Calculated properties

DFT-PBEsol predicts that titanium incorporated on the gallium sublattice (TiGa) in β-GaSe (1 of 16 replaced) has a computed widest gap near the Fermi level of 0.324 eV and a computed gap between filled and empty levels of 0.000 eV. In the lab, undoped GaSe (P63/mmc) shows a band gap of 2.01 eV (295 K, photoluminescence peak).
TASK gives a neutral magnesium monovacancy (VMg) (4-fold site) in Mg2PdO4 (space group Imma, No. 74) (supercell of 56 atoms) a computed widest gap near the Fermi level of 0.842 eV and a computed gap between filled and empty levels of 0.000 eV.